Simulation summary

In the lab, Li2WO4 (R-3) shows a = 14.361 Å (trigonal, 300 K, powder XRD). Within vdW-DF3-opt2, phenacite-type Li2WO4 is found to have a cell length a of 14.362 angstrom and a c-axis lattice parameter of 9.587 angstrom.
RbPb2Cl5 (P21/c, No. 14) was studied in HSEsol, where its cell length a equals 8.911 angstrom, its lattice constant b equals 7.943 angstrom, its c-axis lattice parameter equals 12.496 angstrom and its unit-cell angle β equals 90.14 °.
Within r2SCAN0, catangasite (Ca3Ga3TaSi2O14) is found to have a high-frequency dielectric constant of 3.03.
In experiments on GdAs (Fm-3m), the formation enthalpy is -74.4 kcal/mol (NaCl structure). Within LDA, GdAs (Fm-3m, No. 225) is found to have a heat of formation of -1.57 eV per atom.